crystal	symmetry	theory	result	expt.
trigonal LiBaGaF6	#149	r2SCAN	convex hull distance ΔE_hull 14 meV/atom; atomization energy per atom 4.74 eV/atom; mass per unit volume 4.17 g/cm^3	-
CsGd2CuSeS3	Cmcm	r2SCAN+rVV10	me* 0.67 mₑ	-
tetragonal PdAgAuIn	#119	r2SCAN	ΔEf -0.29 eV/atom	-
(NH4)2Pd(C2O4)2·2H2O	P21/c	r2SCAN+rVV10 shifted to the HSE06 gap	direct absorption onset at α = 1 μm⁻¹ 4.74 eV; calculated onset energy in excess of the band gap Eg 0.38 eV; direct absorption onset at α = 10 μm⁻¹ 4.96 eV; direct-transition absorption coefficient α(589 nm) 0.00 per μm; ideal solar cell efficiency for a 0.5 μm thick absorber with direct absorption only 0.0 %	-
tetragonal LiZn2InTe4	#121	r2SCAN shifted to the HSE06 gap + spin-orbit coupling	refractive index extrapolated to infinite wavelength 2.68; high-frequency dielectric constant 7.18; n at 589 nm 3.07; long-wavelength Δn 0.000; birefringence Δn at 589 nm 0.003; direct absorption onset at α = 1 μm⁻¹ 2.04 eV	-
tetragonal Ba2Zn2SbAsF2	#99	r2SCAN	modulus of rigidity 25.1 GPa; Young's modulus E 64.6 GPa; negative ratio of transverse to axial strain 0.29; mass per unit volume 5.82 g/cm^3; K 50.1 GPa; AU 0.42	-
tetragonal Nb5VRh2	#115	r2SCAN	shortest Nb–V distance 2.53 Å; NN Nb–Nb separation 2.54 Å; shortest Nb–Rh distance 2.82 Å	-
rhombohedral Y2ZnNiO6	#148	r2SCAN+U	conduction-band effective mass parallel to the ab plane 2.6 mₑ; electron effective mass along c 1.4 mₑ	-
trigonal Pt2IrTe6	#162	r2SCAN+rVV10	interband ε2 at 0.5 eV 8.5; interband ε2 at 0.75 eV 31; interband ε2 at 1 eV 35; interband ε2 at 1.25 eV 31; interband ε2 at 1.5 eV 26; interband ε2 at 2 eV 21	-
cubic Ca6ZrS8	#225	HSE06	calculated Eg (direct) 3.08 eV; calculated electronic band gap Eg with SOC included 3.04 eV	-
ScTi3Fe8	R3m	r2SCAN	principal component of the electric field gradient at the scandium site 0.11 ×10²¹ V/m²; (Vxx − Vyy)/Vzz at the Sc site 0.00; Sc quadrupolar coupling constant CQ (absolute value) 0.571 MHz; highest zero-field quadrupole resonance frequency of the Sc nuclei 0.122 MHz	-
tetragonal Cs5AlH8	#82	r2SCAN+rVV10	n-type DOS effective mass 2.6 mₑ; effective density of states at the conduction band edge at 300 K 1e+20 cm⁻³; gap to the next-higher conduction band 0.38 eV; mh 8.5 mₑ; valence-band density-of-states effective mass 13 mₑ; effective density of states for holes at T = 300 K 1.2e+21 cm⁻³	-
orthorhombic KNb3O8 (potassium triniobate)	#63	r2SCAN + spin-orbit coupling	spin splitting of the valence band 0.00 meV; valence-band spin-splitting coefficient α 0.00 eV Å; CB spin splitting 0.00 meV; conduction-band spin-splitting constant α 0.00 eV Å	-
tetragonal Ru2MnGe	#123	r2SCAN	site-projected magnetic moment of Ru -0.12 Bohr magnetons; site-projected magnetic moment of Mn 3.37 Bohr magnetons	Ru2MnGe (Fm-3m): ordered moment = 3.8 μB (for Mn, neutron diffraction)
tetragonal BaRuZn2Ga	#123	r2SCAN	small-sphere absorption in water over the 400–700 nm range 13 μm²/μm³; small-sphere absorption in water over the 700–1350 nm range 12 μm²/μm³	-
monoclinic La3Zn2Ge4	#12	r2SCAN	Re(ε) at 633 nm 0.23; imaginary part of the dielectric function at 633 nm 18	-